Calculated properties

Crystal	Space group	Functional	Remark	Result	measured
rock-salt manganese(II) oxide	Fm-3m, cubic	r2SCAN+rVV10	in its own antiferromagnetic order	magnetic moment 0.00 μ_B/atom	-
In2Li2GeS6	Cc, monoclinic	BEEF-vdW	-	lattice parameter a 12.443 angstrom; b lattice parameter 7.224 angstrom; cell length c 12.397 angstrom; lattice parameter β 110.06 deg	a = 12.165, b = 7.084, c = 12.131 Å (single crystal, 296 K, single-crystal diffraction, on the paper's own axes)
1T-hafnium ditelluride	-	PBE	-	calculated band gap Eg 0.00 eV	-
B2 FeTi	-	optB86b-vdW	-	atomic volume 12.6 A^3/atom	volume 13.18 Å³/atom (diffraction)
Sb2O5	C2/c	optB88-vdW	-	calculated band gap Eg 0.54 eV	Sb2O5 (phase not stated): band gap 3.0 eV (anodic passive film on the metal)
zinc-blende ZnTe	-	MS2	-	lattice parameter a 6.070 angstrom	a = 6.082 Å (zincblende, 298 K)
FeTe2O5Br	P21/c, monoclinic	r2SCAN+U+rVV10	-	site-resolved spin magnetic moment of Fe 3.94 μ_B	ordered moment 4.02 μB (single crystal, for Fe, amplitude of incommensurate modulated moment, combined 1.8 K and 5 K data, neutron diffraction)
pyrite-type manganese diselenide	Pa-3, cubic	r2SCAN	-	lattice parameter a 6.407 angstrom	a = 6.43 Å (cubic)
EuK2GeSe5	P21/c, monoclinic	HSEsol	-	atomic volume 28.4 A^3/atom	volume 29.22 Å³/atom (167 K, diffraction)
antifluorite diberyllium boride	-	PBEsol	-	heat of formation 0.05 eV atom⁻¹	formation enthalpy -16.7 kcal/mol (298 K)
α-zirconium	P63/mmc, hexagonal	optB86b-vdW	-	atomic volume 22.8 A^3/atom	volume 23.28 Å³/atom (diffraction)
AgTlSe2	P-31m, trigonal	revPBE	-	calculated band gap Eg 0.00 eV	AgTlSe2 (phase not stated): band gap 0.72 eV